First-principles data

ordered Bi₂S₁.₅Te₁.₅, freestanding sheet | PBEsol | IP: 5.6 eV
β-InGaO₃ (001), 11.8 Å thick layer | rev-vdW-DF2 (remark: doubtful: it includes the strain energy of another functional's geometry) | specific surface energy: 1.5 J/m²
tungsten molybdenum chromium nitride (WMo₂CrN₄) (P3̄m1) | PET-OMat-S (machine-learned potential) | frequency of the lowest Γ-point optical mode (negative values denote imaginary frequencies): 97.07 cm⁻¹
magnesium cadmium zinc selenide (MgCdZn₈Se₁₀) (Pm) | PET-OMAD-S (machine-learned potential) | polycrystalline shear wave velocity: 2.165 km s⁻¹ | ΘD (elastic): 252.8 K
Cd₃ZnS₂Se₂ (Pm), In at the Cd position (site 3 of 3), +1.2% biaxial strain in the (001) plane (indexed on the ordered cell), 16.7% In doping | PBE | calculated largest spacing between adjacent energy levels near the Fermi level: 0.492 eV | calculated E_LUMO − E_HOMO: 0.000 eV
TiNbAl6 (C2/m) | PBE | density of states N(E) averaged over approximately EF ± 0.4 eV: 0.313 states/eV per atom
Si₂CGe (P3m1), B at the C position (site 2 of 2), 25% B substitution | rSCAN | density of states N(E) averaged over approximately EF ± 0.4 eV: 0.129 states/eV per atom
tantalum molybdenum sulfide (TaMoS₄) (P6̄m2), Sb at the Mo position, 1 in every 4 substituted | LAK (remark: doubtful) | density of states N(E) averaged over approximately EF ± 0.4 eV: 0.420 states/eV per atom
γ-gallium monoselenide (R3m), freestanding sheet, 4 layers thick | r2SCAN+D3(BJ) | calculated lowest direct band-gap energy E_dir: 1.567 eV; vs experiment: GaSe (R3m): band gap 3.5 eV (film, doped, 1 layer, 77 K, Scanning tunnelling spectroscopy)
demicheleite-(Br) (bismuth thiobromide) | PBE+D3(BJ) | V/N: 27 Å³ per atom; vs experiment: volume 26.00 Å³/atom (diffraction)
beryllium dibromide (P3₁21), Au at the Be position, 1 in every 9 substituted | WC | M_tot per cell: 1 μB | maximum spin magnetic moment on a single atom: 0.304 μB
TaWS₂Te₂ (Cm), freestanding sheet, 1 ML | r2SCAN+D3(BJ) | cleaving energy: 0.5 J/m²
α-gallium mononitride | HSE06@PBE | calculated bandgap energy: 2.9 eV; vs experiment: band gap 3.51 eV (wurtzite, 2 K)
In₂Ga₂SeS₃, freestanding sheet | PBEsol+D3 (remark: doubtful) | IP: 6.2 eV
ordered In₀.₅Al₀.₅N (110) (I4̄2d), 8.3 Å thick layer | PBEsol | specific surface energy: 1.9 J/m²
InVSe4 (Pmn21) | LDA (remark: doubtful: it includes the strain energy of another functional's geometry) | ΔEf: -0.4 eV per atom